| formula | symmetry | system | measured | theory | remark | V/N [A^3/atom] |
|---|---|---|---|---|---|---|
| BaPb3-type yttrium trialuminide | - | - | - | DFT-PBEsol | - | 19 |
| Fr2KSbH2F4 | I4/mmm | - | - | DFT-PBEsol | - | 21 |
| Ge3 Si11 | #119 | - | - | DFT-PBEsol | - | 21 |
| Mn3 Pb1 | #225 | - | - | DFT-r2SCAN | not the ground state | 18 |
| PbGe3 | I-42d | - | - | DFT-r2SCAN | - | 27 |
| Br6 Ir1 Mn1 | #148 | - | - | HISS | doubtful | 26 |
| Au1 Cs1 Se1 | #63 | - | volume = 35.34 Å³/atom (diffraction) | DFT-PBEsol | - | 35 |
| Mg2ZnCdS4 | I-4 | - | - | PET-MAD-S 1.6 (machine-learned potential) | - | 22 |
| aluminium antimonide (AlSb) | #194 | +2% (0001) biaxial strain | unstrained AlSb (F-43m): volume = 28.86 Å³/atom (diffraction) | MACE-MPA-0 (machine-learned potential) | - | 24 |
| Ti3C2N | P-3m1 | - | - | MACE-MPA-0 (machine-learned potential) | - | 10 |
| Mo1 Ta5 | #10 | - | - | BEEF-vdW | - | 18 |
| Nb1 Ru5 | #189 | - | - | DFT-PBEsol | - | 14 |
| Pd2AuSn | Fm-3m | - | - | DFT-PBEsol | - | 16 |
| Re1 S8 Sn2 Zr1 | #12 | - | - | DFT-HSE06 | - | 23 |
| Ge2 S2 Se1 | #9 | - | - | DFT-PBEsol | - | 29 |
| B20 PtAl | #198 | - | - | EAM (force field) | - | 15 |
| Cs1 Li1 S1 | #166 | - | - | PET-OMAD-S (machine-learned potential) | - | 31 |
| Cu1 F2 K1 | #122 | - | - | PET-MAD-S 1.6+D3(BJ) (machine-learned potential) | - | 15 |
| Rh7 V1 | #225 | - | - | HISS | - | 13 |
| S1 Se3 Sn2 Zn2 | #160 | - | - | r2SCAN+rVV10 | - | 28 |
| Mg2 O6 Sr1 Te1 | #148 | at 7.5 GPa | - | DFT-PBEsol | - | 12 |
| C1 F2 N2 Sr2 | #164 | uniaxially strained by +0.5% along [1-100] | - | HISS | - | 17 |
| Ag1 Pt5 Si1 | #123 | - | - | DFT-PBEsol | - | 15 |
| Ru1 Ta2 W2 | #2 | - | - | DFT-PBEsol | - | 16 |